First-principles data

formula	symmetry	system	method	volume [Å³/atom]	experimental value
TiSe2	P42/mnm	-	r²SCAN	22.7	TiSe2 (P-3m1): volume 21.60 Å³/atom (diffraction)
Sc6AlFeO2	Fm-3m, no. 225	-	GGA-PBEsol	16.1	-
PNO	Cc, no. 9	-	r²SCAN	12.5	-
GaCl2I	C2/m	-	optPBE-vdW	35.3	-
Ti3S5Se	R3	-	optB88-vdW	19.7	-
ScRbO2	P63/mmc	-	r²SCAN	16.5	volume 14.63 Å³/atom (diffraction)
MoS3	Imma	-2% biaxial strain in the (001) plane	r2SCAN+SOC	19.1	-
Pb3Sn2SeTe4	I4mm, no. 107	-	PBE0-1/3+SOC	32.9	-
CsTlIn2Br4	P2/m, no. 10	-	GGA-PBEsol	37.5	-
Fe2Co3Ge	P-3m1, no. 164	uniaxially strained by -1% along [0001]	r2SCAN+rVV10	11.4	-
In2STe2	I41md, no. 109	-	AM05	40.9	-
CdZnGe2As4	I-4, no. 82	-	PET-OMat-S (machine-learned potential)	25.0	-
Sn2TiS3Se3	P3m1	at 0.5 GPa	r2SCAN+rVV10	23.1	-
Ge4SSeTe2	R-3m, no. 166	-	GGA-PBEsol	22.9	-
Ag2CdI4	I-42m	+2.4% biaxial strain in the (100) plane	vdW-DF-cx	35.3	-
InSb-IV	Cmcm	+2.4% uniaxial strain along [100]	HSE12s	28.6	unstrained InSb (F-43m): volume 34.12 Å³/atom (diffraction)
GaAl2P3	I-4m2	-	r²SCAN	20.4	-
Sc6NiRu2Ir3	C2/m, no. 12	uniaxially strained by +1% along [010]	CHGNet 0.3.0 (machine-learned potential)	16.6	-
In5Ga2P5As2	R3m	+0.75% biaxial strain in the (0001) plane	GGA-PBEsol	24.9	-
LaRu2Ga2C	P4/mmm	-	PET-OMAD-S (machine-learned potential)	15.6	-
SrAgIn2Ge	I4mm, no. 107	-	LDA	23.3	-
Ba2TiTaO6	Fm-3m, no. 225	-	SevenNet-0 (machine-learned potential)	13.7	-
ordered Sn0.5Ge0.5	F-43m, no. 216	-	r²SCAN	28.8	-
CsRbSr2As2	P4mm, no. 99	-	GGA-PBEsol	39.3	-